| Compound | Symmetry | Method | Result | observed |
|---|---|---|---|---|
| RbCrMo₂O₈ | P-3 | HSE06 | calculated least direct gap 4.39 eV | - |
| BiNbO₄ | Cc | r²SCAN+U | calculated least direct gap 3.44 eV | BiNbO4 (P-1): optical gap 3.36 eV (at an unstated temperature, by diffuse reflectance, on a polycrystal) |
| CaCdB₂O₅ | P1 | r²SCANh | calculated least direct gap 4.73 eV; density 4.07 g/cm³ | - |
| BiHgO₂I | P4mm | HSE06 | calculated least direct gap 2.96 eV | - |
| ZnBe₂N₂ | P-3m1 | HSE06 | calculated least direct gap 1.94 eV; density 4.46 g/cm³ | - |
| Cs₂SnGeI₆ | Fm-3m | HSE06 | calculated least direct gap 0.62 eV | Cs2SnGeI6 (alloy, R3m): band gap 1.5 eV (film, optical absorption) |
| Th₃O₄F₄ | Cmmm | PBE0 | calculated least direct gap 6.36 eV; density 6.71 g/cm³ | - |
| CsSn₂Se₅ | C2 | HSE06 | calculated least direct gap 2.31 eV | - |